* H6 Ir1 Na1 Pb1 [P3m1]: HSE theoretical minimum direct band gap 3.324 eV
* GaTaO4 [F-43m]: HSE theoretical minimum direct band gap 6.390 eV
* ordered In0.5Ga0.5P0.5As0.5 [R3m], biaxially strained by -4.5% in the (0001) plane: HSE theoretical minimum direct band gap 0.796 eV, strain energy E_s 50.57 meV/atom, mean in-plane normal stress in the tension-positive convention -7.880 GPa
* ordered GeSe0.5Te0.5 [R3m]: r2SCAN0 theoretical minimum direct band gap 2.026 eV
* LiCa2PSe [P4/mmm]: GGA-PBEsol theoretical minimum direct band gap 1.181 eV
* Mg1 O6 Sr5 [C2/m]: HSE theoretical minimum direct band gap 5.021 eV
* ordered Al0.5Sc0.5N [C2/m], (100)-plane biaxial strain: +3%, cell clamped out of plane: HSE theoretical minimum direct band gap 2.493 eV
* NaSbTe2 [P4mm]: sX-LDA (remark: doubtful: the gap is so narrow that the bands may be crossed or inverted) theoretical minimum direct band gap 0.100 eV; vs lab value: NaSbTe2 (alloy, Fm-3m): band gap 0.47 eV